Calculated properties

r²SCAN run on InMg₃Sr (C2/m, no. 12) finished: net spin moment = 0.00 Bohr magnetons per atom
r²SCAN run on Ru₂Fe (Cmcm, no. 63) finished: bulk elastic modulus = 254 GPa
r2SCAN+rVV10 run on CoCr₂VAs₃ (C2/m, no. 12) finished: atomic volume = 15.1 Å3/atom
r²SCAN run on Be₄MgCaP₄ (P2/m, no. 10) finished: shear modulus μ = 63 GPa, Young's modulus (Y) = 153 GPa
r²SCAN run on magnesium ferrite (I-43d, no. 220) finished: bulk elastic modulus = 80 GPa; vs observed: MgFe2O4 (spinel, Fd-3m): bulk modulus = 170.5 GPa (300 K, powder XRD equation of state)
r2SCAN+rVV10 run on Th5AuSiAs3 (Imm2) finished: bulk elastic modulus = 102 GPa
r2SCAN+U run on V₃MgO₇ (Pnma, no. 62) (remark: the magnetic order is undecided) finished: maximum magnetic moment on an individual atom = 0.72 μ_B, saturation magnetization = 0.00 T, min(E_non-FM) − E_FM = 0.0 meV per magnetic atom
r2SCAN+U run on Ti₂GeO₃ (C2, no. 5) finished: enthalpy of formation = -2.47 eV/atom
r2SCAN+rVV10 run on Sn₂ZnCdSb₄ (I-4, no. 82) finished: volumetric mass density = 5.73 g/cm^3, E_compound − E_competing phases = 4 meV atom⁻¹, energy of cohesion = 2.70 eV/atom
r2SCAN+U+rVV10 run on Fe₃BiO₆ (Pbcm, no. 57) finished: calculated min. direct gap = 2.22 eV
r2SCAN+rVV10 run on MnGeS₃ (P-1, no. 2) finished: volumetric mass density = 3.45 g/cm^3, energy of cohesion = 3.99 eV/atom
isotropic Eliashberg theory in PBEsol run on TiMn2 (P63/mmc) finished: isotropic Eliashberg T_c = 12.6 K